Simulation summary

monoclinic MoTe2, sheet, 1 layer by PBE+rVV10L → work function 4.49 eV; vs lab value: MoTe2 (1T' (monoclinic), P21/m): work function 4.5 eV (film, UPS)
face-centered cubic Pd by PW91 → volume 15.3 Å³ per atom; vs lab value: volume 14.71 Å³/atom (diffraction)
ordered Mo0.5W0.5Si2 in Cmmm by r²SCAN+rVV10 → density of states within about 0.4 eV of the Fermi level 0.095 states/eV per atom
CuPt-ordered In0.5Al0.5P by PW91 → calculated smallest direct gap 1.772 eV; vs lab value: In0.5Al0.5P (alloy, F-43m): smallest direct gap 2.61 eV (film, 6e+17 carriers per cm³, p-type cladding layer in laser structure, photoreflectance)
LiPtGa2 in Fm-3m, substitutional Mg on the Ga site (Mg_Ga), 1 in 16 by DFT-PBEsol → substitution energy -0.15 eV
2H-WSSe by DFT (LDA) → hole mass (harmonic mean over directions) 0.715 m_e
SnSi3O8 in Immm, neutral Si vacancy (site 1 of 2), 36-atom cell, from the pure elements by DFT-r2SCAN → formation energy 14.48 eV
L12 ScIn3 by DFT-PBEsol → lattice constant a 4.456 Å, density 7.309 g/cm³, mean distance to the nearest neighbour 3.151 Å, shortest distance between two atoms 3.151 Å; vs lab value: a = 4.477 Å (Cu3Au type)
Co2PtNiSi4 in Pm by DFT-PBE → volume 12.9 Å³ per atom
ordered WSe1.25Te0.75 in Pm, neutral Se monovacancy (V_Se) (site 1 of 5), 24-atom cell by PBE0 → calculated widest gap near the Fermi level 1.639 eV, calculated gap between filled and empty levels 1.639 eV
tetragonal scheelite BiVO4 in I41/a, (001) surface, 11.6 Å film by DFT-PBEsol → ionization energy 7.18 eV
BaCl2 in P-62m, (10-10) surface, 13.8 Å film by DFT-r2SCAN → calculated band gap 5.30 eV
Zr2SnGeO8 in I-42m by MACE-MPA-0 (machine-learned potential) → bulk modulus 205 GPa
CdHgZnS3 in Imm2 by DFT (LDA) → volume 22.4 Å³ per atom
Al2Cu, (110) film, about 8 Å thick by DFT-PBE (remark: doubtful) → density of states within about 0.2 eV of the Fermi level 0.538 states/eV per atom
TaNbO5 in Pmn21, (100) surface, 3.8 Å film by DFT-PBEsol → electron affinity 3.97 eV
HfSnS2Se2 in P2/m by PET-OMAD-S+D3(BJ) (machine-learned potential) → shear modulus (Hill average) 26.98 GPa, Young's modulus (Hill average) 66.85 GPa, Poisson's ratio (Hill average) 0.239
Sc4Y3N7 in C2/m by DFT-r2SCAN → calculated widest gap near the Fermi level 0.445 eV, calculated gap between filled and empty levels 0.445 eV
In3P2Sb in Imm2, (010) surface, 6.4 Å film by DFT-PBEsol → surface energy 0.68 J/m²
SnSSe in C2/m by PBE+D3(BJ) (remark: doubtful) → electron effective mass 0.32 electron masses
HfSSe in P2/m, sheet, 2 layers by optB88-vdW → hole mass (harmonic mean over directions) 0.196 m_e
Cd2Hg3ZnTe6 in Cm, (010) surface, 20.2 Å film by WC (remark: doubtful: it includes the strain energy of another functional's geometry) → surface energy 0.25 J/m²
MgO in Fm-3m, (110) surface, 9.0 Å film by DFT-PBE → surface energy 2.16 J/m²; vs lab value: MgO (Fm-3m): mean surface energy 1.15 J/m² (surface enthalpy, heat of solution)
RbBS3 in P21/c by DFT-PBEsol → formation energy -0.77 eV per atom